dolomite-type BaSn(BO3)2 was studied in r2SCAN, where its highest zone-centre line's slope with pressure equals 6.79 cm⁻¹ per GPa, its highest zone-centre line's Grüneisen parameter equals 0.54, its slope with pressure of the highest Raman-active line equals 6.99 cm⁻¹ per GPa, its least Grüneisen parameter of a zone-centre line above 50 cm⁻¹ equals -2.12, its bulk modulus under hydrostatic pressure equals 98 GPa and its highest vibration at Γ, without the longitudinal shift equals 1240 cm⁻¹.

MgF2 [I41/amd] was studied in r2SCAN, where its highest zone-centre line's slope with pressure equals 11.06 cm⁻¹ per GPa, its highest zone-centre line's Grüneisen parameter equals 1.57, its slope with pressure of the highest Raman-active line equals 11.06 cm⁻¹ per GPa, its least Grüneisen parameter of a zone-centre line above 50 cm⁻¹ equals 0.06, its bulk modulus under hydrostatic pressure equals 75 GPa and its highest vibration at Γ, without the longitudinal shift equals 531 cm⁻¹. In the lab, MgF2 (rutile, P42/mnm) shows a highest zone-centre phonon of 511.2 cm⁻¹ (single crystal, 300 K, Raman spectroscopy).

LuNbN2 [P63/mmc] was studied in r2SCAN, where its highest zone-centre line's slope with pressure equals 3.29 cm⁻¹ per GPa, its highest zone-centre line's Grüneisen parameter equals 1.27, its highest Raman-active line's slope with pressure equals 3.29 cm⁻¹ per GPa, its least Grüneisen parameter of a zone-centre line above 50 cm⁻¹ equals 1.15, its bulk modulus under hydrostatic pressure equals 261 GPa and its highest vibration at Γ, without the longitudinal shift equals 673 cm⁻¹.

Lu2Si2O7 [C2/m] was studied in r2SCAN, where its highest zone-centre line's slope with pressure equals 4.97 cm⁻¹ per GPa, its highest zone-centre line's Grüneisen parameter equals 0.70, its slope with pressure of the highest Raman-active line equals 6.74 cm⁻¹ per GPa, its least Grüneisen parameter of a zone-centre line above 50 cm⁻¹ equals -2.04, its bulk modulus under hydrostatic pressure equals 157 GPa and its highest vibration at Γ, without the longitudinal shift equals 1106 cm⁻¹.

CdSnO3 [R3c] was studied in r2SCAN, where its highest zone-centre line's slope with pressure equals 7.07 cm⁻¹ per GPa, its highest zone-centre line's Grüneisen parameter equals 1.69, its slope with pressure of the highest Raman-active line equals 7.34 cm⁻¹ per GPa, its least Grüneisen parameter of a zone-centre line above 50 cm⁻¹ equals -0.58, its bulk modulus under hydrostatic pressure equals 170 GPa and its highest vibration at Γ, without the longitudinal shift equals 712 cm⁻¹.

Within r2SCAN, scheelite-type potassium pertechnetate is found to have a highest zone-centre line's slope with pressure of 4.02 cm⁻¹ per GPa, a highest zone-centre line's Grüneisen parameter of 0.11, a highest Raman-active line's slope with pressure of 3.57 cm⁻¹ per GPa, a least Grüneisen parameter of a zone-centre line above 50 cm⁻¹ of -0.19, a bulk modulus under hydrostatic pressure of 25 GPa and a highest vibration at Γ, without the longitudinal shift of 950 cm⁻¹.

Within r2SCAN, TiPtSi [F-43m] is found to have a highest zone-centre line's slope with pressure of 3.20 cm⁻¹ per GPa, a highest zone-centre line's Grüneisen parameter of 1.95, a highest Raman-active line's slope with pressure of 3.20 cm⁻¹ per GPa, a least Grüneisen parameter of a zone-centre line above 50 cm⁻¹ of 1.95, a bulk modulus under hydrostatic pressure of 180 GPa and a highest vibration at Γ, without the longitudinal shift of 294 cm⁻¹.

Within r2SCAN, PdAu2O4 (palladium gold oxide) [Cmmm] is found to have a highest zone-centre line's slope with pressure of 1.37 cm⁻¹ per GPa, a highest zone-centre line's Grüneisen parameter of 0.09, a highest Raman-active line's slope with pressure of 1.20 cm⁻¹ per GPa, a least Grüneisen parameter of a zone-centre line above 50 cm⁻¹ of -0.04, a bulk modulus under hydrostatic pressure of 42 GPa and a highest vibration at Γ, without the longitudinal shift of 666 cm⁻¹.